1. trigonal MgBe2N2 in P-3m1, [0001] axis strained uniaxially by -0.5%: PBEsol unit-cell parameter a 2.951 angstrom, lattice constant c 5.055 angstrom, ρ 3.063 g/cc, nearest-neighbor distance averaged over all atoms 1.857 angstrom, shortest Be–neighbor distance in the first coordination shell 1.770 angstrom, longest Be–neighbour distance in the first coordination sphere 1.783 angstrom; vs measured: unstrained MgBe2N2 (P-3m1): a = 2.955, c = 5.088 Å (diffraction)
2. NbWMo2 in Fm-3m: r²SCAN (remark: without LO-TO splitting) ω_max(Γ) 251 cm⁻¹
3. zincblende HgSe in F-43m, P = 2 GPa: AM05 volume 28.0 Å³/atom; vs measured: HgSe (F-43m) at ambient pressure: volume 28.15 Å³/atom (diffraction)
4. tetragonal LaRuSi in P4/nmm: r²SCAN near-Fermi-level density of states (DOS, window half-width ≈ 0.2 eV) 0.699 states/eV per atom, free-carrier plasma energy averaged over all directions 3.526 eV, Drude ħω_p (ab-plane component) 3.305 eV, free-carrier plasma energy in the c direction 3.933 eV, direction-averaged ρλ 15.45 10⁻¹⁶ Ω m², basal-plane resistivity scaling figure of merit (ρ0λ) 17.52 10⁻¹⁶ Ω m²
5. CuAu-I ordered In0.5Ga0.5As in P-4m2: r²SCAN theoretical bandgap 0.31 eV; vs measured: In0.5Ga0.5As (alloy, F-43m): band gap 0.81 eV
6. B2NAs in P-4m2, -1% biaxial strain in the (001) plane: GFN1-xTB (tight binding) strain energy 2.726 meV atom⁻¹, ⟨σ∥⟩ (tension positive) -4.629 GPa
7. rock-salt SrS in Fm-3m, +1% uniaxial strain along [001], other dimensions held: MACE-MPA-0 (machine-learned potential) strain energy 0.894 meV atom⁻¹, axial stress under uniaxial loading (tensile positive) 1.000 GPa
8. Ga3Sb2As in I-4m2: PET-OMAD-S (machine-learned potential) elastic tensor component C44 39.44 GPa, ν_VRH 0.261, empirically predicted hardness HV 4.537 GPa, longitudinal sound velocity vl (polycrystalline) 4.107 km s⁻¹, isotropic aggregate VS 2.335 km s⁻¹, Debye temperature from elastic wave velocities 259.2 K